Simulation summary

[r2SCAN+D3(BJ)] ordered Na2S0.5Se0.5 (space group P4/mmm, no. 123), biaxially strained by +1% in the (001) plane (remark: doubtful): hole effective mass (harmonic mean over directions) = 0.970 m_0
[PBE+D3(BJ)] Sb4S3Te3, sheet (remark: doubtful): ionization potential (IP) = 5.89 eV
[GGA-PBE] Ge4SSeTe2 (space group P2/m): Debye temperature from elastic wave velocities = 309.1 K
[DFT-LDA] CsMgF3 (space group Pm-3m): CBM effective mass = 0.43 m_0
[r2SCAN+rVV10] Re4S2Se3Te3 (space group P3m1, no. 156): heat of formation = -0.05 eV per atom
[MACE-MPA-0+D3(BJ) (machine-learned potential)] TiSiN2O (space group Cc, no. 9) (remark: doubtful: it relaxed to a cell whose proportions differ from the given one's by over 8%): minimum optical phonon frequency ω_min at the Γ point (imaginary modes negative) = 115.2 1/cm
[PET-OMat-S (machine-learned potential)] rock-salt ZrB (space group Fm-3m, no. 225): volume per atom = 14.8 Å3/atom
[PBE+D3(BJ)] Sn3ZnO4 (space group Amm2, no. 38): lattice constant a = 3.970 Å, unit-cell edge length b = 7.455 Å, lattice parameter c = 9.421 Å, density ρ = 5.784 g/cc, average nearest-neighbour interatomic distance = 2.114 Å
[GGA-PBE] Tm2MnB4 (space group Ibam, no. 72): heat of formation = 0.03 eV per atom
[GGA-PBEsol] CsAu3O2 (space group P-3m1): minimum optical phonon frequency ω_min at the Γ point (imaginary modes negative) = 29.49 1/cm, average ε∞ = 5.119, n_avg (long-wavelength limit, mean over directions) = 2.263
[GGA-PBEsol] Zr4CoHg (space group I422, no. 97): density of states within about 0.2 eV of the Fermi energy = 1.235 states/eV per atom
[revTPSS] TaAl12 (space group Im-3, no. 204): volume per atom = 16.9 Å3/atom
[PET-OMat-S (machine-learned potential)] VCrN2 (space group P63/mmc, no. 194): polycrystalline shear modulus in the Voigt-Reuss-Hill approximation = 244.5 GPa, isotropic Young's modulus in the Voigt–Reuss–Hill (VRH) scheme = 579.6 GPa, stiffness matrix element C11 = 563.4 GPa, stiffness matrix element C12 = 109.1 GPa, stiffness matrix element C13 = 158.7 GPa, stiffness matrix element C33 = 847.0 GPa
[DFT-LDA] GeTiO4 (space group Pmn21, no. 31): hole effective mass (harmonic mean over directions) = 1.711 m_0
[optB88-vdW] HfS2 (space group P63mc, no. 186): stiffness matrix element C33 = 40.86 GPa, stiffness matrix element C44 = 7.25 GPa, νH = 0.255
[GGA-PBEsol] SrMn2As2 (space group P-3m1), +1% biaxial strain in the (0001) plane (remark: not the ground state): lattice constant a = 4.001 Å, lattice parameter c = 7.209 Å, density ρ = 5.770 g/cc, average nearest-neighbour interatomic distance = 2.515 Å, shortest bond length from Mn to its first coordination sphere = 2.373 Å, longest Mn–neighbour distance in the first coordination sphere = 2.429 Å; vs expt.: SrMn2As2 (trigonal, corrugated honeycomb Mn layers, P-3m1): a = 4.29, c = 7.24 Å (single crystal, 5 K, single-crystal neutron diffraction)